First-principles data

compound, symmetry, method, result, measured
zinc silicate-III, "Pnma, orthorhombic", HSE, calculated VBM–CBM gap 4.7 eV, "Zn2SiO4 (willemite, R-3): band gap 5.4 eV"
RbCuHf2Te5, Cmcm, r²SCAN, net magnetic moment μ 0.0 μ_B/atom, -
K₂NaAlH₅ (potassium sodium aluminum hydride), "Cm, monoclinic", r²SCAN, cell volume per atom 15 A^3/atom, -
Cl2 I1 Na3, "C2/c, monoclinic", GGA-PBE, cell volume per atom 32 A^3/atom, -
intermetallic EuMnBi₂, "I4/mmm, tetragonal", r²SCAN, largest local moment 6.91 Bohr magnetons; magnetic polarization J 0.00 T; magnitude of the spin polarisation P at the Fermi energy 0.0 %; ferromagnetic stabilization energy relative to the lowest competing magnetic order -118 meV per magnetic atom, "ordered moment 6.4 μB (tetragonal layered, single crystal, for Eu, 1.4 K, high-field magnetisation)"
CoHf₃Te₆ (cobalt hafnium telluride), "R3̄, rhombohedral", r²SCAN, net magnetic moment μ 0.2 μ_B/atom, -
B2SeS2, Cm, r2SCAN+rVV10, cell volume per atom 19 A^3/atom, -
zincblende indium arsenide, "F4̄3m, cubic", HSE, calculated VBM–CBM gap 0.4 eV, band gap 0.36 eV (zinc blende)
ZrNbMoB₆ (zirconium niobium molybdenum boride), "R3̄m, rhombohedral", GGA-PBE, density 6.64 g cm⁻³; energy above the convex hull of competing phases 12 meV per atom; cohesion energy 7.05 eV atom⁻¹; electronic DOS g(E_F) 0.25 per eV per atom, -
NaAlS₂ (sodium aluminum sulfide), "Pna2₁, orthorhombic", r²SCAN, r2SCAN electronic dielectric constant 3.70, -
titanium diphosphide, "Pnma, orthorhombic", r²SCAN, ΔH_f -0.9 eV atom⁻¹, -
MgTiH4, R-3m, r²SCAN, density 2.75 g cm⁻³; energy above the convex hull of competing phases 32 meV per atom; cohesion energy 3.00 eV atom⁻¹, -